double perovskite NaLa2TaO6 by M06-HF => calculated band gap 12.69 eV
AsSe (arsenic monoselenide) [P2_1/c, #14] by r2SCAN+D3(BJ) => calculated band gap 1.35 eV [experimental value: AsSe (amorphous): optical gap = 1.55 eV (298 K, photon energy where absorption coefficient is about 8 cm-1, optical transmission)]
rock-salt YN [Fm-3m], +1.5% uniaxial strain along [001] by HSE06 => calculated band gap 1.06 eV [experimental value: unstrained YN (Fm-3m): band gap = 1.5 eV]
ScTaCoSi2 [C2/m, #12] by MS-B86bl => calculated band gap 0.00 eV
Nb5Si3 (pentaniobium trisilicide) [I4/mcm, #140], -2.4% (110) biaxial strain by PBEsol => calculated band gap 0.00 eV [experimental value: unstrained Nb5Si3 (I4/mcm): band gap = 0 eV (metallic, no gap)]
MgCu2SiSe4 [Pmn2_1, #31], uniaxial strain ∥ [010]: -0.5% by HSE06 => calculated band gap 2.16 eV
K2TiPoO6 [Fm-3m, #225] by HSE06 => calculated band gap 1.52 eV
Ti2TaNi [P4/mmm, #123] by MS1 => calculated band gap 0.00 eV
CaK2I4 [C2/m] by PBEsol => calculated band gap 3.40 eV
Mg2RhAl [P63/mmc] by HSE06 => calculated band gap 0.00 eV
Cd3Zn3S2Se4 [Cm, #8] by HSE06 => calculated band gap 2.04 eV
Yb2PdAuSb2 [P-4m2, #115] by PBEsol => calculated band gap 0.00 eV
NiAgPd2Au2 [P3m1, #156] by LDA => calculated band gap 0.00 eV
In4AsSb3 [I-42m, #121] by LMBJ => calculated band gap 0.26 eV
InAlPAs [Pmm2, #25], at a pressure of 6 GPa by AM05 => calculated band gap 1.01 eV
SrAg2SnS3Se [P2, #3] by evGW0@r2SCAN => calculated band gap 1.09 eV
HgI (mercurous iodide) [I4/mmm, #139], -3% (001) biaxial strain by evGW0@r2SCAN => calculated band gap 2.67 eV [experimental value: HgI (I4/mmm): band gap = 2.37 eV (at 300 K, by optical absorption, on a single crystal)]
Zr2TaCu3 [P4/mmm, #123] by PBEsol => calculated band gap 0.00 eV
Hf4CO [Imma, #74] by LDA => calculated band gap 0.00 eV
SnCdSeTe [Pmmm, #47], at a pressure of 2 GPa by HSE06 => calculated band gap 0.00 eV
Mo3TaSe8 [P-3m1, #164] by HSE06 => calculated band gap 0.00 eV
AsTe [Fm-3m, #225], uniaxial strain ∥ [001]: -0.5% by OFR2 => calculated band gap 0.00 eV
LuScCu2O2Se2 [P4mm, #99], uniaxial strain ∥ [110]: -3% by PBEsol => calculated band gap 1.25 eV
Mo2O2ICl7 [P1, #1] by HSE06 => calculated band gap 1.26 eV